[r2SCAN] tetragonal Fe5ZrTa4 (space group #123), at 6 GPa: K0 = 217 GPa
[r2SCAN] rhombohedral MnPb2Te4 (space group #166): net magnetization = 0.51 μB per atom
[MGGAC] hexagonal NiCoRe6 (space group #187): N(E) within ~0.2 eV of EF = 0.787 states/eV per atom
[r2SCAN] MgLaAgPb2 (space group I-4m2): N(E) within ~0.2 eV of EF = 0.587 states/eV per atom
[r²SCAN+rVV10] orthorhombic W3NbC4 (space group #42): N(E) within ~0.2 eV of EF = 0.334 states/eV per atom
[MS-B86bl] β-diniobium carbide, ε = -3% along [11-20], all other strain components zero: calculated band gap = 0.00 eV [observed: unstrained NbC0.5 (alloy, orthorhombic): band gap = 0 eV (a metal, no gap)]
[PET-OMAD-S+D3(BJ) (machine-learned potential)] orthorhombic HgS (mercury sulfide) (space group #62) (remark: doubtful: it relaxed to a cell whose proportions differ from the given one's by over 8%): mean atomic volume = 21.9 Å³ per atom [observed: HgS (F-43m): volume = 25.05 Å³/atom (diffraction)]
[HSE06] orthorhombic Cu2Ti (space group #63), +0.75% axial strain in the [001] direction: calculated band gap = 0.00 eV
[rSCAN] trigonal CdGeSe (space group #156) (remark: doubtful: it includes the strain energy of another functional's geometry): E_f = -0.03 eV/atom
[HSE06+D3(BJ)] trigonal Ti4HfS10 (space group #164), under biaxial strain of -3% in the (0001) plane (remark: doubtful): calculated band gap = 0.46 eV
[HSE06] tetragonal SnNbTiHf (space group #99): elastic Debye temperature θD = 308.8 K
[r²SCAN+rVV10] β-silicon nitride, -0.8% axial strain in the [0001] direction: calculated lowest direct bandgap = 5.287 eV [observed: unstrained Si3N4 (c (cubic), Fd-3m): band gap = 4.8 eV]
[PET-MAD-S 1.6+D3(BJ) (machine-learned potential)] monoclinic C10H8N6 (space group #14), [100], [010] shear strain component = +2.25%: total energy per atom referenced to zero strain = 0.115 meV/atom, tangential stress = 0.171 GPa
[rVV10] InBiSe2 (space group R3m) (remark: doubtful: the gap is so narrow that the bands may be inverted): CBM effective mass = 0.13 m₀
[r²SCAN+rVV10] ZrMo3S2Te6 (space group P3m1): E_f = -0.53 eV/atom
[r2SCAN] trigonal Ta2Ca3NaO9 (space group #164): mass density = 5.484 g/cm3, nearest-neighbor distance averaged over all atoms = 2.104 Å, cell parameter a = 5.673 Å, c-axis lattice parameter = 7.053 Å, average distance from the Ca site to its 12 nearest neighbors = 2.860 Å
[r²SCAN+D3(BJ)] tetragonal ZrBi2Li2O4Se2 (space group #139): mass density = 7.344 g/cm3, nearest-neighbor distance averaged over all atoms = 2.347 Å, cell parameter a = 3.791 Å, c-axis lattice parameter = 23.44 Å, average distance from the Li site to its 8 nearest neighbors = 2.578 Å
[PET-OMat-S (machine-learned potential)] cubic IrFe3N (space group #221): mean atomic volume = 11.4 Å³ per atom
[r2SCAN] trigonal Sn2MnMo3C2 (space group #156): mean atomic volume = 14.7 Å³ per atom
[PBEsol] tetragonal HfKCs2OF5 (space group #107): C33 = 65.85 GPa, C44 = 14.55 GPa, VRH Poisson's ratio = 0.285, polycrystalline longitudinal sound velocity = 3.418 km/s, polycrystalline transverse sound velocity = 1.874 km/s, elastic Debye temperature θD = 230.8 K
[PBEsol] hexagonal SnCu3 (space group #194): N(E) within ~0.2 eV of EF = 0.258 states/eV per atom
[PBEsol] AuLi4 (space group I4/m): lowest Γ-point phonon frequency excluding acoustic modes (imaginary reported as negative) = 160.7 1/cm
[MS-PBEl] Zr6IrSb2 (space group P-62m) (remark: doubtful: it includes the strain energy of another functional's geometry): E_f = -0.77 eV/atom
[r²SCAN+D3(BJ)] trigonal Re2W2S5Te3 (space group #156): mean atomic volume = 20.0 Å³ per atom